formula	symmetry	case	theory	cell volume per atom [A^3/atom]	experiment
Pt3Zn3Al2	#160	-	PET-OMAD-S (machine-learned potential)	15.7	-
TiMoN	I-4m2	-1% uniaxial strain along [001]	PET-MAD-S 1.6 (machine-learned potential)	11.9	-
MgLa2GeO6	#123	-	GGA-PBEsol	11.5	-
HfSSe	#164	P-3m1 ordering, 12% unlike pairs	r2SCAN+D3(BJ)	23.6	-
ordered Cd0.5Zn0.5S	#160	uniaxial strain ∥ [0001]: -0.8%	GGA-PBEsol	21.8	-
θ-TaN	#187	-	GGA-PBE	10.9	volume 10.78 Å³/atom (diffraction)
ordered Ta0.5Nb0.5N	#187	at 3 gigapascals	PET-MAD-S 1.6 (machine-learned potential)	10.5	-
Zr2N	P42/mnm	+1.2% uniaxial strain along [001]	GGA-PBEsol	15.8	-
Mn3SnN	#166	(0001) biaxial strain, ε = +0.8%	GGA-PBE	12.8	-
HfZrNbN3	#164	uniaxial strain ∥ [11-20]: -2%	GGA-PBE	11.4	-
antifluorite Mg2Si	-	-	optB88-vdW	21.7	volume 21.34 Å³/atom (diffraction)
Fe7Co	Im-3m	-1% biaxial strain in the (001) plane	SevenNet-l3i5 (machine-learned potential)	11.6	-
CdHg5S6	#6	-	Stillinger-Weber (force field)	25.1	-
Pt3Ge	#12	at 6 gigapascals	GGA-PBEsol	14.7	-
fluorite ZrO2	-	-	DFT-LDA	10.6	volume 11.34 Å³/atom (diffraction)
B2NP	#160	(0001) biaxial strain, ε = -0.75%	PET-OMAD-S (machine-learned potential)	8.6	-